When a freestanding sheet of iron oxychloride (space group Pmmn, No. 59) (1 layer) is calculated with LDA+U (remark: doubtful), the ionisation energy is 7.0 eV. When a sheet of GaS (space group P-6m2) (2 layers) is calculated with HSE06@PBE, the calculated bandgap is 2.8 eV. Measurements on GaS (beta-GaS, hexagonal layered, P63/mmc) find a band gap of 2.44 eV (few layers, 10.3 nm, spectroscopic imaging ellipsometry). When a freestanding sheet of WSeTe (space group Pnnm, No. 58) (1 layer) is calculated with rev-vdW-DF2, the calculated bandgap is 1.4 eV. We ran GGA-PBEsol on a (100)-oriented surface of TeSe (space group C2, No. 5) (16.7 Å film) and found that its electron affinity (EA) is 5.0 eV. We ran GGA-PBE on the (11-20) surface of Be3HgS2Se2 (space group R3m) (9.1 Å film) and found that its ionisation energy is 5.2 eV. We ran r²SCAN+D3(BJ) on In4Se3S (space group C2/m, No. 12) and found that its average spacing between neighboring layers is 8.418 angstrom. We ran GGA-PBE on a sheet of NbMoS4 (space group Cm) (1 layer) and found that its WF is 6.0 eV. We ran PBE+D3(BJ) on Sn2PtSe6 (space group R-3) and found that its E_f is -0.4 eV atom⁻¹. We ran HSE06@PBE on NbW2ReS8 (space group Pmm2) (remark: doubtful: the step to a band edge, which was taken from another method's bands, may not hold here) and found that its calculated largest spacing between adjacent energy levels near the Fermi level is 1.102 eV and its calculated highest occupied to lowest unoccupied eigenvalue gap is 1.102 eV. When NiAgCu2 (space group I-4m2, No. 119) is calculated with r²SCAN+rVV10, the N(E) within ~0.2 eV of E_F is 0.450 states/eV per atom and the average band velocity magnitude at E_F is 6.011 10⁵ m/s. We ran WC on a Ga_Sn center in SnGe9Si2 (space group P3m1, No. 156) (1 in 4) (remark: doubtful: the moment doesn't fit the electron count, so bands are partly filled on this k-mesh) and found that its calculated highest occupied to lowest unoccupied eigenvalue gap is 0.000 eV. When the (11-20) surface of GaAlO3 (space group R-3) (4.9 Å film) is calculated with r²SCAN, the calculated bandgap is 2.8 eV. In the lab, GaAlO3 (alloy, R-3c) shows a band gap of 6.45 eV (film, XPS energy-loss onset). We ran GGA-PBE on a (111)-oriented surface of Cu3Au-type La3In (8.8 Å film) and found that its calculated bandgap is 0.0 eV. In the lab, bulk La3In (Pm-3m) shows a band gap of 0 eV (a metal, no gap). We ran SevenNet-0 (machine-learned potential) on a (010)-oriented surface of lanthanum yttrium oxide (space group P2_1/m, No. 11) (7.5 Å film) and found that its surface energy σ is 1.0 J m⁻². We ran HSE on a sheet of BN (space group P-6m2) (2 layers) (remark: doubtful) and found that its electron affinity (EA) is 1.0 eV. As measured, BN (cubic, F-43m) has an electron affinity of -0.3 eV. When a freestanding sheet of yttrium oxyiodide (space group P4/nmm, No. 129) (3 layers) is calculated with DFT-LDA, the energy of cleavage is 0.2 J m⁻².